{"compound": "monoclinic CaGaGe", "space_group": "C2/m, #12", "experimental value": "CaGaGe (P63/mmc): volume 22.31 Å³/atom (diffraction)", "method": "r²SCAN", "volume [Å³/atom]": 21.6}
{"compound": "monoclinic Tl2CeScSe4", "space_group": "P2/m, #10", "method": "r2SCAN+rVV10", "volume [Å³/atom]": 28.3}
{"compound": "monoclinic Na3SnSiO4(BO3)", "space_group": "P2_1/m, #11", "method": "r²SCAN", "volume [Å³/atom]": 12.2}
{"compound": "tetragonal CaRuRhB2", "space_group": "I-4m2, #119", "method": "r²SCAN", "volume [Å³/atom]": 15.2}
{"compound": "TlPTeO5", "space_group": "P-1", "method": "r²SCAN", "volume [Å³/atom]": 16.7}
{"compound": "BaYF5", "space_group": "P21/m", "method": "r²SCAN", "volume [Å³/atom]": 16.3}
{"compound": "cubic CaPt4Bi12", "space_group": "Im-3, #204", "method": "r2SCAN+rVV10", "volume [Å³/atom]": 28.6}
{"compound": "trigonal Cs3YTa2O8", "space_group": "P-3m1, #164", "method": "r²SCAN", "volume [Å³/atom]": 20.6}
{"compound": "tetragonal TiCuZn", "space_group": "P4/nmm, #129", "method": "r²SCAN", "volume [Å³/atom]": 14.1}
{"compound": "orthorhombic MgZr2Rh3", "space_group": "Cmmm, #65", "method": "r²SCAN", "volume [Å³/atom]": 16.8}
{"compound": "acetic acid (C2H4O2)", "space_group": "Pna2_1, #33", "method": "r2SCAN+rVV10", "volume [Å³/atom]": 8.7}
{"compound": "KCoTeO6", "space_group": "P312", "method": "r2SCAN+U", "volume [Å³/atom]": 14.6}
{"compound": "monoclinic Fr3CeF6", "space_group": "C2/m, #12", "method": "r2SCAN+U", "volume [Å³/atom]": 26.5}
{"compound": "LaY2Ru", "space_group": "Cmcm", "method": "r²SCAN", "volume [Å³/atom]": 28.7}
{"compound": "tetragonal HfNi2Sn2", "space_group": "P4/nmm, #129", "method": "r²SCAN", "volume [Å³/atom]": 18.0}
{"compound": "hexagonal HfTiP2", "space_group": "P-6m2, #187", "method": "r²SCAN", "volume [Å³/atom]": 16.7}
{"compound": "hexagonal SmPdPb", "space_group": "P-62m, #189", "method": "r²SCAN", "volume [Å³/atom]": 23.4}
{"compound": "tetragonal Nb5VPt2", "space_group": "P-4m2, #115", "method": "r²SCAN", "volume [Å³/atom]": 16.8}
{"compound": "monoclinic LaIr2Al3", "space_group": "C2/m, #12", "method": "r²SCAN", "volume [Å³/atom]": 18.5}
{"compound": "monoclinic Li11GeAs5", "space_group": "Cm, #8", "method": "r²SCAN", "volume [Å³/atom]": 16.5}
{"compound": "tetragonal LaIr2SnP", "space_group": "P4/nmm, #129", "method": "r²SCAN", "volume [Å³/atom]": 19.7}
{"compound": "hexagonal Lu5Si3B", "space_group": "P6_3/mcm, #193", "method": "r²SCAN", "volume [Å³/atom]": 20.2}
{"compound": "CsAgAsSe3", "space_group": "C2/m", "method": "r2SCAN+rVV10", "volume [Å³/atom]": 30.3}
{"compound": "monoclinic La6RhIr3", "space_group": "P2_1/m, #11", "method": "r²SCAN", "volume [Å³/atom]": 28.8}